First-principles data

Within r2SCAN+rVV10, RbLa2CuSe3S (Cmcm) is found to have an electron effective mass me* along the a direction of 0.37 m0, an electron effective mass along [010] of 0.84 m0 and an effective electron mass in the c direction of 1.8 m0.

Within r2SCAN meta-GGA, La3Pt4Ga7 (C2/m) is found to have a shear modulus G of 31.5 GPa, a modulus of elasticity in tension of 85.7 GPa, a Poisson's ratio of 0.36, a density ρ of 10.1 g/cc, a modulus of hydrostatic compression of 101 GPa and a universal anisotropy index A^U of 0.33.

Within r2SCAN meta-GGA, LaCa₃P₃ (P2₁3) is found to have an average partial charge on calcium by Bader partitioning of 1.41 e, an average partial charge on lanthanum by Bader partitioning of 1.61 e and an average partial charge on phosphorus by Bader partitioning of -1.95 e.

CsIr2As2 (I4/mmm) was studied in r2SCAN meta-GGA, where its density of states at the Fermi level equals 0.25 per eV per atom.

Within r2SCAN meta-GGA, Hf2ZrFe4Si4 (Immm) is found to have a V/N of 15 Å³/atom.

GaZr (I4₁/amd) was studied in r2SCAN meta-GGA, where its ε″ (interband, 3 eV) equals 11 and its ε″ (interband, 5 eV) equals 10.

C₂₀H₃₀Li₂N₂O₁₂ (P1̄) was studied in r2SCAN+rVV10 shifted to the HSE06 gap, where its direct absorption edge (α = 1 μm⁻¹) equals 3.14 eV, its calculated energy difference ΔE (absorption onset minus band gap) equals 0.00 eV, its direct absorption edge (α = 10 μm⁻¹) equals 3.15 eV, its direct absorption coefficient at 589 nm equals 0.00 per μm and its η_max of an ideal 0.5 μm thick solar cell (direct transitions only) equals 1.2 %.

Within r2SCAN meta-GGA, Gd₂Ti₂O₇ (gadolinium titanate) (C2/m) is found to have a Néel temperature of 4.7 K, a magnetic transition temperature from mean-field theory (MFT) of 10 K, a θCW of -10 K, a magnon bandwidth of 0.74 meV, a maximum magnon propagation speed of 0.33 km/s and a lowest spin-wave speed c_min of 0.07 km/s. In experiments on Gd2Ti2O7 (Fd-3m), the Néel temperature is 1.1 K (upper of two zero-field transitions, partial order below) and the Curie-Weiss temperature is -9.6 K (from the magnetic susceptibility, on a polycrystal).